| Formula | Space group | Case | Functional | Remark | Result | expt. |
|---|---|---|---|---|---|---|
| AlGaTe2 | Cm | ε_biax = +1.5% in the (001) plane | SevenNet-l3i5+D3(BJ) (machine-learned potential) | - | E_strained − E_unstrained 3.437 meV per atom; average in-plane normal stress (+ tensile, − compressive) 1.189 GPa | - |
| ZnAl2SnN4 | Pm | ε_biax = +1% in the (001) plane | r2SCAN | - | calculated min. direct gap 1.188 eV | - |
| Nb2GaSi | P6_3/mmc | - | r2SCAN | - | formation energy from the elements -0.2 eV atom⁻¹ | - |
| MgZn2SSe2 | P3m1 | - | r2SCAN0 | - | calculated min. direct gap 2.545 eV | - |
| Rb4ZrTiP4 | I222 | - | HSE06 | - | Debye temperature Θ_D from the average sound velocity 183.8 K | - |
| NbIrSi | F-43m | - | HSE06 | - | average volume per atom 17 Å³ per atom | NbIrSi (Pnma): volume 14.76 Å³/atom (diffraction) |
| Rh8Li3ZnGe4 | I4/mmm | - | HSE06 | - | formation energy from the elements -0.7 eV atom⁻¹ | - |
| MgCo2F6 | P-31m | - | CHGNet 0.3.0 (machine-learned potential) | doubtful: it relaxed to a cell whose proportions differ from the given one's by over 8% | modulus of rigidity (Hill average) 20.45 GPa; aggregate Young's modulus Y (VRH) 55.04 GPa; stiffness matrix element C11 87.45 GPa; stiffness matrix element C12 49.66 GPa; stiffness matrix element C13 47.88 GPa; stiffness matrix element C33 73.00 GPa | - |
| BaFe2Sb4O14 | C2/c | - | PBEsol | - | mass per unit volume 5.267 g/cm^3; average nearest-neighbor distance 1.915 Å; unit-cell edge length a 11.36 Å; cell parameter along the b axis 10.61 Å; unit-cell parameter c 10.07 Å; interaxial angle β in the conventional cell 93.76 deg | - |
| ZrNb2ReS8 | P3m1 | +6.75% shear strain between [1-100] and [11-20] | rev-vdW-DF2 | - | calculated band gap 0.0 eV | - |
| niobium nitride | Fm-3m | external pressure of 1.5 GPa | rSCAN | - | calculated band gap 0.0 eV | NbN (δ, cubic, Fm-3m) at ambient pressure: band gap 0 eV (a metal, no gap) |
| 1T-Li2NiO2 | - | spin-parallel state | SOGGA | - | magnetic moment 0.4 μB/atom | - |
| RaAg2SiS4 | I222 | - | mBEEF | - | harmonic mean of the directional hole effective masses 0.497 m0 | - |
| Hf2W2N3 | Imm2 | - | r2SCAN | - | maximum first-shell W–neighbour separation r_max 2.323 Å | - |
| CuAlF4 | P-43m | - | LDA | - | calculated min. direct gap 0.566 eV | - |
| LaFe4Al8 | I4/mmm | ↑↓↑↓ spin stacking of (110) planes | PBEsol | - | density of states N(E) averaged over approximately E_F ± 0.4 eV 0.614 states/eV per atom; largest atomic spin magnetic moment 1.461 μ_B; total energy with respect to the ferromagnetically initialised solution -1.46 meV per Fe atom | - |